First-principles data

crystal & space group & system & method & remark & result & observed \\
\hline
tetragonal CuCs$_2$SbF$_6$ & #123 & at 5 GPa & DFT-PBE & - & calculated VBM–CBM gap 0.00 eV & - \\
monoclinic CrLi$_5$Si$_2$O$_8$ & #5 & - & PBE+U & - & net spin moment 0.19 μB per atom & - \\
monoclinic GeHf$_2$N$_4$ & #11 & - & DFT-PBE & - & mass density 7.715 g cm⁻³; average nearest-neighbor distance 1.956 Å; lattice constant a 8.008 Å; lattice constant b 3.386 Å; c 8.670 Å; β (conventional cell) 117.2 degrees & - \\
orthorhombic Au$_3$Cl$_2$Br & #71 & - & PET-OMat-S (machine-learned potential) & - & ΔE$_f$ 0.04 eV per atom & - \\
orthorhombic LiSbTe$_2$ & #51 & - & DFT-PBEsol & - & mass density 5.813 g cm⁻³; average nearest-neighbor distance 2.983 Å & - \\
trigonal GaYN$_2$ & #156 & on the lattice of InGaN2 & rSCAN & - & conduction-band effective mass 0.19 m₀ & - \\
monoclinic GaIn$_2$BN$_4$ & #6 & - & LAK & - & calculated VBM–CBM gap 1.16 eV & - \\
rhombohedral silver bismuth diselenide & - & - & DFT-PBE & - & lattice constant a 4.198 Å; c 19.86 Å; mass density 7.807 g cm⁻³; average nearest-neighbor distance 2.911 Å & a = 4.165, c = 19.793 Å (diffraction); AgBiSe2 (room-temperature phase, hexagonal, P-3m1): density 7.94 g/cm³ (298 K, X-ray) \\
tetragonal SnGeSi$_6$ & #111 & at 6 GPa & DFT-PBEsol & - & relative volume variation -6.248 % & - \\
tetragonal Zn$_3$Pb$_3$S$_2$Se$_4$ & #99 & - & WC & doubtful & density of electronic states g(E) within roughly 0.4 eV on either side of the Fermi level 0.106 states/eV per atom & - \\
tetragonal Na$_3$Cl$_2$Br & #139 & +1% biaxial strain in the (110) plane & SevenNet-0 (machine-learned potential) & - & E(ε) − E(0) 0.700 meV/atom; avg. in-plane stress (+ = tension) 0.445 GPa & - \\
matlockite-type BaFCl & - & -0.5% uniaxial strain along [110] & AM05 & - & directional harmonic mean hole mass ⟨1/m$_h$*⟩⁻¹ 1.605 m₀; E(ε) − E(0) 0.131 meV/atom; stress along the uniaxial loading direction (positive for tension) -0.246 GPa & - \\
trigonal Pb$_3$Mg$_3$S$_5$Se & #156 & - & DFT-PBEsol & - & conduction-band effective mass 0.36 m₀ & - \\
orthorhombic BiY$_3$O$_4$Se$_2$ & #38 & - & DFT-r2SCAN & - & conduction-band effective mass 0.93 m₀ & - \\
Zr2GeSiO8 & I-4 & -1.2% uniaxial strain along [110] & HSE06@PBE & - & calculated E$_g$ (direct) 6.244 eV & - \\
cubic Ga$_4$Mn & #229 & -2% uniaxial strain along [110] & CHGNet 0.3.0 (machine-learned potential) & - & E(ε) − E(0) 1.031 meV/atom; stress along the uniaxial loading direction (positive for tension) -1.044 GPa & - \\